Compound  Space group  System  Functional  Remark  Result  experimental value
Cd3Mg2ZnTe6  P31m  -  GGA-PBEsol  -  enthalpy of formation -0.5 eV atom⁻¹  -
monoclinic HfZrS<sub>3</sub>Te  Cm  freestanding sheet, number of layers: 2  DFT-LDA  -  density of states within about 0.2 eV of the Fermi energy 0.121 states/eV per atom  -
monoclinic NaLiS<sub>2</sub> (sodium lithium sulfide)  C2/m  (010) surface, thickness t = 11.4 Å  GGA-PBE  -  ionization energy 4.7 eV  -
monoclinic BiSbSeTe<sub>2</sub>  C2/m  freestanding sheet, 1-layer  PBE+D3(BJ)  -  enthalpy of formation -0.2 eV atom⁻¹  -
LiHg3  -  (0001) film, about 7 Å thick, with Au for the outermost Hg  AM05  -  work function φ 4.2 eV  -
ThAg2  P6/mmm  -  GGA-PBEsol  doubtful  density of states within about 0.2 eV of the Fermi energy 0.545 states/eV per atom  -
orthorhombic Al<sub>3</sub>BSb<sub>2</sub>As<sub>2</sub>  Pmm2  Ge replacing B, substitution level 1/4  GGA-PBE  doubtful  substitution energy E<sub>sub</sub> -1.5 eV  -
orthorhombic TaVN<sub>2</sub> (tantalum vanadium nitride)  Imm2  (100) surface, thickness t = 5.7 Å  GGA-PBEsol  -  work function φ 4.3 eV  -
Th2S3-type dititanium trioxide  -  (001) surface, thickness t = 8.1 Å  GGA-PBEsol  -  average nearest-neighbor distance ⟨d<sub>NN</sub>⟩ 1.955 Å; z<sub>max</sub> − z<sub>min</sub> of the slab's atomic positions 7.234 Å; minimum atomic pair distance r<sub>min</sub> 1.830 Å  -
ZrGeO4  I41/a  (001) surface, 7.9 Å film  vdW-DF-cx  -  ionization energy 7.4 eV  -
monoclinic MoReS<sub>4</sub> (molybdenum rhenium sulfide)  Cm  freestanding sheet, 1-layer  vdW-DF-cx  doubtful: it includes the strain energy of another functional's geometry  enthalpy of formation -0.7 eV atom⁻¹  -
monoclinic YSc<sub>2</sub>Al<sub>2</sub>N<sub>5</sub> (yttrium scandium aluminum nitride)  C2/m  -  PET-OMat-S (machine-learned potential)  -  bulk elastic modulus 188 GPa  -
GeSi2C2Sn  Imm2  (100) surface, 4.7 Å film  SevenNet-l3i5 (machine-learned potential)  -  γ<sub>surf</sub> 1.3 J/m2  -
tetragonal barium metatitanate  P4mm  -  WC  -  mean atomic volume 13 Å³/atom  volume 12.81 Å³/atom (298 K, diffraction)
orthorhombic VTiO<sub>4</sub> (vanadium titanium oxide)  Cmmm  -  DFT-LDA  -  calculated VBM–CBM gap 0.0 eV  -
trigonal SnSi<sub>7</sub> (tin silicide)  P3m1  -  GGA-PBEsol  -  density of states within about 0.4 eV of the Fermi energy 0.100 states/eV per atom  -
cubic manganese ditelluride  Pa-3  (001) surface, thickness t = 12.8 Å  GGA-PBE  -  work function φ 4.7 eV  -
trigonal Ge<sub>11</sub>Si  P3m1  neutral Si-on-Ge antisite (site 7 of 11), cell size N<sub>atoms</sub> = 36  GGA-PBEsol  -  average outward displacement of the defect's nearest neighbors -0.040 Å; largest atomic shift in the host crystal 0.042 Å  -
trigonal Mo-Pb compound MoPb<sub>2</sub>  P3<sub>1</sub>12  In replacing Pb, substitution level 1/18  GGA-PBE  -  calculated E<sub>LUMO</sub> − E<sub>HOMO</sub> 0.000 eV  -
cubic KNaTaAsO<sub>6</sub>  F-43m  -  GGA-PBE  doubtful  hole effective mass (harmonic mean over directions) 1.453 m₀  -
orthorhombic nickel monogermanide  Pnma  (001) surface, thickness t = 11.5 Å  GGA-PBEsol  -  average nearest-neighbor distance ⟨d<sub>NN</sub>⟩ 2.330 Å; z<sub>max</sub> − z<sub>min</sub> of the slab's atomic positions 10.25 Å; minimum atomic pair distance r<sub>min</sub> 2.316 Å  -
hexagonal La-Pt compound LaPt<sub>5</sub>  P6/mmm  -  GGA-PBE  -  density of states within about 0.4 eV of the Fermi energy 0.706 states/eV per atom  -
orthorhombic YScAl<sub>3</sub>N<sub>5</sub> (yttrium scandium aluminum nitride)  Imm2  -  GGA-PBEsol  -  electron band mass 0.36 m₀  -
InAlO3  Cm  -  r2SCAN meta-GGA  -  electron band mass 0.29 m₀  -